alpha-PbO2-type zinc(II) fluoride by first-order quasi-harmonic phonons in HSE06 (with r2SCAN's k-mesh correction) -> maximum linear thermal expansion coefficient over all directions at 300 K (HSE06) 15.5 ×10⁻⁶ K⁻¹
L12 FePt3 (space group Pm-3m, no. 221), double counting: fixed, bands: r2scan, kelvin: 600 by r2SCAN+DMFT at 600 K with a fixed double counting -> sensitivity of the electrical resistivity to a factor-of-ten decrease in the assumed scattering rate 51 %
10H-SiC (space group P3m1) by DFT-r2SCAN -> electronic dielectric constant 6.61, frequency of the lowest-lying optic mode at the zone centre 94 1/cm, top of the phonon spectrum at Γ with the LO–TO correction applied 978 1/cm, average polar-mode frequency ⟨ω⟩ 796 1/cm [experimental value: SiC (3C (beta, cubic zinc blende), F-43m): electronic permittivity 6.49 (visible/NIR optical measurements)]
Ni11BeGe4 (space group I4/mmm, no. 139), (112) surface plane, treated as non-magnetic by DFT-r2SCAN -> γ_surf 1.61 J/m^2
gallium monoselenide (GaSe) (space group C2/m, no. 12) by r2SCAN+rVV10 -> bulk modulus 29 GPa [experimental value: GaSe (P-6m2): bulk modulus 35.5 GPa (synchrotron X-ray diffraction in a diamond anvil cell)]
In4S3 (space group Pnnm), temperature: 300 by Boltzmann equation in r2SCAN -> isotropic average of the lattice thermal conductivity tensor at 300 K (Boltzmann transport, r2SCAN meta-GGA) 0.71 W/m·K, mean ratio of phonon line width to phonon frequency at 300 K (DFT-BTE, r2SCAN) 4.78 %, relative coherence contribution to the lattice thermal conductivity at 300 K (BTE, r2SCAN) 20.89 %
CsNiO2 (space group I-42d, no. 122) by r2SCAN+U -> volume per atom 17.6 A^3/atom
BeGa2Se4 (space group I-4, no. 82) by r2SCAN+rVV10 -> volume per atom 22.0 A^3/atom
LuCuO2 (space group Pnma, no. 62) by DFT-r2SCAN -> r2SCAN phonon thermal conductivity in the a direction at 300 K from Boltzmann transport theory 6.84 W/m·K, phonon thermal conductivity along b at 300 K from r²SCAN Boltzmann transport calculations 5.39 W/m·K, lattice contribution to the c-axis thermal conductivity at 300 K from Boltzmann transport theory at the r2SCAN level 9.88 W/m·K, r2SCAN BTE mean free path Λ_50 at 50% thermal conductivity accumulation at 300 K 51.8 nm, isotopically pure average lattice thermal conductivity at 300 K (r2SCAN, BTE) 7.43 W/m·K, four-phonon contribution to the total scattering rate of heat-carrying phonons at 300 K (BTE, r2SCAN) 11.2 %
Y2BiO (space group P4/nmm) by DFT-r2SCAN -> electron-phonon resistivity at 300 K 45.9 μΩ-cm
MgZn3Si3As6S (space group R3, no. 146) by r2SCANh -> calculated smallest direct gap 2.53 eV, calculated energy gap including spin-orbit interaction 2.25 eV, crystallographic density D_x 4.30 g/cm3, energy relative to competing phases 46 meV per atom
V2Mo3H (space group I-4m2, no. 119) by DFT-r2SCAN -> ρ_ph(300 K) along the best-conducting direction (r2SCAN) 8.87 μΩ-cm, r2SCAN electrical resistivity anisotropy ratio (max/min) 2.15, phonon-limited resistivity at 77 K from the Ziman formula (r2SCAN) 1.01 μΩ-cm, phonon-limited (1/ρ)(dρ/dT) at T = 300 K from r2SCAN 0.394 % per K, electron transport lifetime τ_tr at 300 K (Drude model, r2SCAN) 18.6 fs, intraband plasma energy at the r2SCAN level 4.94 eV